## MgPb2SnTe2S2 (P2/m)
r2SCAN meta-GGA results
mean atomic volume: 28 Å3/atom

## MoAu3Zn2 (P4/mmm)
OFR2 results
mean density of states in a window of roughly ±0.2 eV centred on EF: 0.429 states/eV per atom

## V3Te2 (I4/mmm)
rVV10 results
mean density of states in a window of roughly ±0.2 eV centred on EF: 0.788 states/eV per atom
arithmetic mean of the Voigt and Reuss shear moduli: 26.11 GPa
E_Hill: 68.23 GPa
stiffness matrix element C11: 156.7 GPa
stiffness matrix element C12: 67.99 GPa
stiffness matrix element C13: 19.03 GPa

## SrCa3Sn2O8 (Pm)
r2SCAN0 results
calculated band gap Eg: 5.6 eV

## CaAu2Sn2 (P21/m)
TPSS results
remark: doubtful: it includes the strain energy of another functional's geometry
enthalpy of formation: -0.5 eV atom⁻¹

## In7P4Sb3 (R3m)
DFT (PBEsol) results
lowest Γ-point phonon frequency excluding acoustic modes (imaginary reported as negative): 22.10 1/cm
average κL at 300 K: 7.076 W/m·K
300 K lattice thermal conductivity (LTC) transverse to the c axis: 8.036 W/m·K
c-axis component of the lattice thermal conductivity tensor at 300 K: 5.156 W/m·K
mean κ_lat of the monoisotopic crystal at T = 300 K: 7.098 W/m·K

## CsHgInI6 (P312)
DFT-LDA results
me*: 0.44 m₀

## K2TiBr4Cl2 (I4/mmm)
PET-OMat-S (machine-learned potential) results
enthalpy of formation: -1.7 eV atom⁻¹

## Sc3ZnC (P63/m)
DFT (PBEsol) results
lowest Γ-point phonon frequency excluding acoustic modes (imaginary reported as negative): 76.72 1/cm

## MgCd2STe2 (Cm)
r2SCAN meta-GGA results
enthalpy of formation: -0.8 eV atom⁻¹

## Y2RuZn (P4/mmm)
MACE-MPA-0 (machine-learned potential) results
mean atomic volume: 21 Å3/atom

## Sn3Pb3Si4Ge2 (Cm)
r2SCAN meta-GGA results
mean density of states in a window of roughly ±0.4 eV centred on EF: 0.058 states/eV per atom
maximum zone-centre phonon frequency ω_max of the modelled cell: 372.3 1/cm
formation energy referenced to the Imm2 phases of Sn3Si2Ge and Pb3Si2Ge: 10.49 meV per atom

## Fe7CoN2 (I4/mmm)
r2SCAN meta-GGA results
electron spin polarization in an energy window around EF: -73.62 %
largest local spin magnetic moment μ_spin: 3.107 μ_B

## CuGaSTe (I212121)
PET-MAD-S 1.6 (machine-learned potential) results
remark: doubtful
average κL at 300 K: 6.626 W/m·K
mean κ_lat of the monoisotopic crystal at T = 300 K: 6.723 W/m·K

## YLuNi2Sb2 (P-4m2), SL with (m, n) = (1, 1)
PET-OMat-S (machine-learned potential) results
arithmetic mean of the Voigt and Reuss shear moduli: 61.53 GPa
E_Hill: 150.4 GPa
Poisson's ratio (Voigt–Reuss–Hill average): 0.222
longitudinal sound velocity vl (polycrystalline): 4.563 km/s
isotropic aggregate VS: 2.727 km/s
Debye temperature from elastic constants: 326.2 K

## FrLuS2 (P63/mmc)
r2SCAN meta-GGA results
mean atomic volume: 29 Å3/atom

## ordered Hf0.5Zr0.5WV2Ge2 (I4mm)
HISS results
mean atomic volume: 15 Å3/atom

## MgZnSn (P63mc)
r2SCAN meta-GGA results
ρλ along the c-axis: 23.15 10⁻¹⁶ Ω m²

## LiAlSiO4 (I-4)
SCAN+rVV10 results
enthalpy of formation: -3.1 eV atom⁻¹
lab value: LiAlSiO4 (eucryptite): formation enthalpy -507.1 kcal/mol (298 K)

## Ru3CdAl4 (Pmmm)
DFT (PBEsol) results
remark: without LO-TO splitting
highest optical phonon frequency at Γ: 375 1/cm

## ordered Mg0.4Zn0.6S0.8Te0.2 (R3m)
MACE-MPA-0 (machine-learned potential) results
mean atomic volume: 23 Å3/atom

## CaScPt2 (Amm2)
DFT (PBEsol) results
mean density of states in a window of roughly ±0.4 eV centred on EF: 0.516 states/eV per atom
maximum zone-centre phonon frequency ω_max of the modelled cell: 237.8 1/cm

## ordered Mg0.5Cd0.5SiP2 (I-4)
PET-OMat-S (machine-learned potential) results
bulk modulus: 73 GPa

## SrCuNiP2 (I-4m2)
DFT (PBEsol) results
mean density of states in a window of roughly ±0.2 eV centred on EF: 0.295 states/eV per atom
arithmetic mean of the Voigt and Reuss shear moduli: 73.64 GPa
E_Hill: 179.7 GPa
stiffness matrix element C11: 210.2 GPa
stiffness matrix element C12: 53.75 GPa
stiffness matrix element C13: 67.27 GPa

## TiNb2Al9 (Fmmm), at 5 GPa
optPBE-vdW results
calculated band gap Eg: 0.0 eV

## kiddcreekite Cu6SnWS8
DFT (PBEsol) results
mean atomic volume: 19 Å3/atom

## SOF2 (P1)
optPBE-vdW results
mean atomic volume: 17 Å3/atom

## Al3P2As (I-4m2)
r2SCAN meta-GGA results
lowest Γ-point phonon frequency excluding acoustic modes (imaginary reported as negative): 117.3 1/cm
average κL at 300 K: 55.38 W/m·K
300 K lattice thermal conductivity (LTC) transverse to the c axis: 63.26 W/m·K
mean κ_lat of the monoisotopic crystal at T = 300 K: 55.38 W/m·K

## BaSrAgBi (F-43m), external pressure of 4 GPa
r2SCAN meta-GGA results
unit cell dimension a: 7.960 Å
ρ: 7.135 g/cm³
mean NN distance: 3.447 Å
d_min(Ba–first shell): 3.447 Å
distance from Ba to its farthest first-shell neighbor: 3.447 Å
relative volume change: -9.661 %

## A15 Fe, biaxially strained by +2.4% in the (001) plane
HSE06 hybrid DFT results
mean atomic volume: 13 Å3/atom
lab value: unstrained Fe (Im-3m): volume 11.78 Å³/atom (diffraction)

## K2AgSbO4 (I-4), +2% biaxial strain in the (001) plane
DD-r2SCANH results
calculated band gap Eg: 3.9 eV

## rock-salt ZnO (Fm-3m)
PBEsol+D4 results
remark: without LO-TO splitting
highest optical phonon frequency at Γ: 243 1/cm
lab value: ZnO (P63mc): highest zone-centre phonon 551.7 cm⁻¹ (single crystal, 10 K, inelastic neutron scattering)